According to HSE06, an ultrathin sheet of In₂Ga₄SeS₅ has a calculated widest gap near the Fermi level of 2.766 eV and a calculated gap between filled and empty levels of 2.766 eV.
According to PBEsol, Sr substituting for Ca in rorisite (CaFCl) (space group P4/nmm) (1 in 8) has a calculated widest gap near the Fermi level of 5.530 eV and a calculated gap between filled and empty levels of 5.530 eV.
At the HSEsol level, substitutional chlorine on the oxygen site (site 3 of 3) in rhombohedral Mg₄ZnO₅ (space group #166) (1 of 20 replaced) shows a calculated widest gap near the Fermi level of 3.598 eV and a calculated gap between filled and empty levels of 0.000 eV.
At the HSE06 level, a neutral Ge-on-Si antisite (site 1 of 7) in Ge5Si7 (space group P3m1) (36-atom cell) shows a calculated widest gap near the Fermi level of 0.939 eV and a calculated gap between filled and empty levels of 0.939 eV.
At the HSE06 level, C substituting for N (next to 4 Ga) in InGa2N3 (space group P63mc) (5.56% C) shows a calculated widest gap near the Fermi level of 1.512 eV and a calculated gap between filled and empty levels of 0.000 eV.
At the PBE level, tetragonal Zn₂SSe (space group #115) shows a calculated widest gap near the Fermi level of 1.482 eV and a calculated gap between filled and empty levels of 1.482 eV.
As measured, Al0.5In0.5N (alloy, wurtzite, P63mc) has an optical gap of 2.56 eV (film, sputtered on sapphire, degenerate n-type 10^20-10^21 cm-3, Burstein-Moss shifted). At the PBE0@PBE level, trigonal InAlN₂ (space group #156) shows a calculated widest gap near the Fermi level of 2.340 eV and a calculated gap between filled and empty levels of 2.340 eV.
At the r2SCAN level, tetragonal Ge₅SiN₈ (space group #82) shows a calculated widest gap near the Fermi level of 3.028 eV and a calculated gap between filled and empty levels of 3.028 eV.
At the optB88-vdW level, CaHgGeSe3 (space group P-6) shows a calculated widest gap near the Fermi level of 0.623 eV and a calculated gap between filled and empty levels of 0.623 eV.
At the r2SCAN level, a neutral lithium interstitial defect in monoclinic GeSi₉ (space group #8) (simulation box of 30 atoms) shows a calculated widest gap near the Fermi level of 0.877 eV and a calculated gap between filled and empty levels of 0.000 eV.
According to PBE, trigonal Cd₃ZnS₄ (space group #156) ((0001) biaxial strain ε∥ = -2.4%, ordered-cell indexing) has a calculated widest gap near the Fermi level of 1.220 eV and a calculated gap between filled and empty levels of 1.220 eV.
In the lab, WSeS (P3m1) shows an optical gap of 1.9 eV (film, 1 layer, 0 K, photoluminescence). At the SCAN level, a neutral selenium self-interstitial in monoclinic WSeS (space group #12) (simulation box of 24 atoms) shows a calculated widest gap near the Fermi level of 0.749 eV and a calculated gap between filled and empty levels of 0.749 eV.
Measurements on MgGeO3 (Pbca) find an optical gap of 5.68 eV (polycrystal, 295 K, diffuse reflectance). According to r2SCAN, MgGeO3 (space group C2/m) has a calculated widest gap near the Fermi level of 3.553 eV and a calculated gap between filled and empty levels of 3.553 eV.
According to PBEsol, a neutral Se vacancy in Li2In2SeS3 (space group C2) (48-atom cell) has a calculated widest gap near the Fermi level of 2.129 eV and a calculated gap between filled and empty levels of 2.129 eV.
According to PBEsol, monoclinic YGaAlN₃ (space group #8) has a calculated widest gap near the Fermi level of 2.333 eV and a calculated gap between filled and empty levels of 2.333 eV.
Measurements on Al0.25Ga0.75N (alloy) find an optical gap of 4.2 eV (film, nanostructure, 10 K, approximate absorption edge, waveguide layer in GaN quantum dot heterostructure, photoluminescence excitation). At the r2SCAN level, substitutional selenium on the nitrogen site (site 1 of 4) in trigonal Ga₃AlN₄ (space group #156) (1 of 16 replaced) shows a calculated widest gap near the Fermi level of 1.764 eV and a calculated gap between filled and empty levels of 0.000 eV.
Measurements on undoped GaP (zinc blende, F-43m) find a band gap of 2.26 eV (indirect). At the PBEsol level, a neutral gallium-on-phosphorus antisite in rhombohedral GaP (space group #166) (28-atom supercell at +0.75% (0001) epitaxial strain) shows a calculated widest gap near the Fermi level of 0.420 eV and a calculated gap between filled and empty levels of 0.000 eV.
According to PBE, a neutral Br interstitial in KInBr2 (space group P-3m1) (36-atom cell) has a calculated widest gap near the Fermi level of 2.318 eV and a calculated gap between filled and empty levels of 0.000 eV.
Experimentally, undoped As2S3 (amorphous, glass) has an optical gap of 2.39 eV (approximate). According to r2SCAN+D3(BJ), substitutional tin on the arsenic site (3-fold site) in monoclinic As₂S₃ (space group #12) (x_Sn = 25%) has a calculated widest gap near the Fermi level of 0.211 eV and a calculated gap between filled and empty levels of 0.000 eV.
In the lab, SnO2 (P42/mnm) shows a band gap of 3.59 eV. According to PBE0@PBE, rutile SnO2 (space group P42/mnm) has a calculated widest gap near the Fermi level of 3.067 eV and a calculated gap between filled and empty levels of 3.067 eV.
At the HSEsol level, In5GaP6 (space group P-4m2) shows a calculated widest gap near the Fermi level of 1.462 eV and a calculated gap between filled and empty levels of 1.462 eV.
At the PBEsol0 level, trigonal CdZn₅O₆ (space group #156) shows a calculated widest gap near the Fermi level of 2.309 eV and a calculated gap between filled and empty levels of 2.309 eV.
According to PBEsol, a neutral Ga interstitial in In3Ga2AlP6 (space group P3m1) (36-atom cell) (remark: doubtful) has a calculated widest gap near the Fermi level of 0.570 eV.
According to PBE0, tetragonal BaO₂ (space group #139) has a calculated widest gap near the Fermi level of 4.593 eV and a calculated gap between filled and empty levels of 4.593 eV.